rhombohedral PbSiCTe (R3m); rVV10; lattice parameter a 3.894 Å; cell length c 25.00 Å; volumetric mass density 5.690 g cm⁻³; mean nearest-neighbour distance 2.163 Å
orthorhombic Bi2S2ICl (Pmn21); MACE-MPA-0+D3(BJ) (machine-learned potential); formation energy per atom -0.74 eV atom⁻¹
monoclinic AlScTa2O8 (P2), under an applied pressure of 4 GPa; PBEsol; computed electronic band gap 3.59 eV
L12 Ni3Pt (Pm-3m); SCAN; atomic volume 11.6 Å^3/atom
monoclinic ZrPt2NiSi4 (Pm), -2.4% [001] uniaxial strain; PET-OMat-S (machine-learned potential); atomic volume 15.6 Å^3/atom
rhombohedral CaAl2ZrO6 (R32), under an applied pressure of 4.5 GPa; GLLB-SC; computed electronic band gap 6.54 eV
cubic cadmium indium sulfide; SCAN; harmonic mean of the directional hole effective masses 0.960 m_e; vs lab value: hole mass = 0.3 m_e
CdZn3Te4 (Cm), at 12 GPa; PBE; lowest zone-center optical phonon frequency (negative if imaginary) 11.70 cm-1
delta′-dititanium nitride (I41/amd), +3% equibiaxial strain in (001); PET-OMAD-S (machine-learned potential); atomic volume 12.7 Å^3/atom; vs lab value: unstrained Ti2N (I41/amd): volume = 12.58 Å³/atom (diffraction)
tetragonal Ga5P2As3 (I-4m2), +1% strain along the [100] axis, no transverse cell relaxation; PET-OMAD-S+D3(BJ) (machine-learned potential); strain-induced change in total energy 0.919 meV per atom; uniaxial stress (+ tensile, − compressive) 1.375 GPa
LaSn2TaO6 (C2/m); MACE-MPA-0 (machine-learned potential); VRH shear modulus G 39.52 GPa; E_VRH 102.8 GPa
Hf3Al3C5 (P63/mmc); PBE; DOS within ~0.4 eV of E_F 0.080 states/eV per atom